DFT results

Ag₂HgO₂ [C2/m, #12] | r²SCAN+rVV10 | average volume per atom: 17.1 Å^3/atom; vs experiment: Ag2HgO2 (P43212): volume = 16.05 Å³/atom (diffraction)
BaCrVF₇ [C2, #5] | DFT-r2SCAN | average volume per atom: 13.2 Å^3/atom
LaEuCo₂O₆ [Pmn2₁, #31] | DFT-r2SCAN | average volume per atom: 10.9 Å^3/atom
NiTeO₄ [P2₁/c, #14] | r²SCAN+U+rVV10 | average volume per atom: 10.9 Å^3/atom
BaTi₂As₂O [P4/mmm, #123] | DFT-PBE | average volume per atom: 20.2 Å^3/atom
Tl2AgCrF6 [Fm-3m] | DFT-PBE | average volume per atom: 16.9 Å^3/atom
AgBi₂O₂I₃ [I4/mmm, #139] | r²SCAN+rVV10 | average volume per atom: 25.6 Å^3/atom
CsSb2F7 [C2/c] | DFT-r2SCAN | average volume per atom: 18.3 Å^3/atom; vs experiment: volume = 18.58 Å³/atom (diffraction)
Fe₃Sb₂S₄ [P2₁/c, #14] | DFT-PBE | average volume per atom: 16.1 Å^3/atom
RaLaCuSe₃ [Cmcm, #63] | DFT-r2SCAN | average volume per atom: 29.1 Å^3/atom
Y5Co4C8Cl2 [Amm2] | DFT-PBE | average volume per atom: 15.5 Å^3/atom
KCuHf(CN₂)₃ [P6₃, #173] | r²SCANh | average volume per atom: 14.0 Å^3/atom